{"formula": "hexagonal Al3Pt3Hf2", "sg": "P6_3/mmc, hexagonal", "xc": "PBE", "calculated band gap [eV]": 0.00}
{"formula": "rhombohedral Zn2Ni5Ce2", "sg": "R-3m, rhombohedral", "measured": "volume = 14.42 Å³/atom (293 K, diffraction)", "xc": "PBE", "volume [Å³ per atom]": 15.3}
{"formula": "cubic ZrYbF6", "sg": "Fm-3m, cubic", "xc": "r2SCAN", "electronic permittivity": 5.48, "lowest optical vibration at Γ [cm⁻¹]": 18, "highest vibration at Γ, with the longitudinal shift [cm⁻¹]": 564}
{"formula": "monoclinic CoAgCsF5", "sg": "C2/c, monoclinic", "xc": "r2SCAN", "calculated least direct gap [eV]": 0.58}
{"formula": "orthorhombic Pd2AgRbF6", "sg": "Pmn2_1, orthorhombic", "xc": "r2SCAN", "density [g/cm³]": 5.77, "energy above competing phases [meV/atom]": 22, "cohesive energy [eV/atom]": 3.42}
{"formula": "tetragonal PdRu5U2C2", "sg": "P4/mmm, tetragonal", "xc": "r2SCAN+rVV10", "remark": "the magnetic order is undecided", "largest atomic moment [μB]": 2.31, "magnetisation [T]": 0.00, "size of the spin polarisation at Fermi level [%]": 0.0, "lead of parallel spins over the best other order [meV per magnetic atom]": -4}
{"formula": "rhombohedral TiBaF6", "sg": "R-3m, rhombohedral", "xc": "r2SCAN+rVV10", "shear modulus [GPa]": 30, "Young's modulus [GPa]": 77}
{"formula": "monoclinic FeMnO3", "sg": "C2, monoclinic", "xc": "PBE+U", "net moment [μB per atom]": 0.00}
{"formula": "monoclinic Y3LiBr4", "sg": "P2_1/m, monoclinic", "xc": "r2SCAN+D4", "density [g/cm³]": 4.61, "energy above competing phases [meV/atom]": 44}
{"formula": "NaAuSb", "sg": "Cmcm", "xc": "r2SCAN", "net moment [μB per atom]": 0.00}
{"formula": "tetragonal CdBiO2I", "sg": "I4mm, tetragonal", "xc": "r2SCAN+D4", "density [g/cm³]": 7.77}
{"formula": "VSO4·H2O", "sg": "C2/c", "xc": "r2SCAN", "remark": "the magnetic order is undecided", "net moment [μB per atom]": 0.33}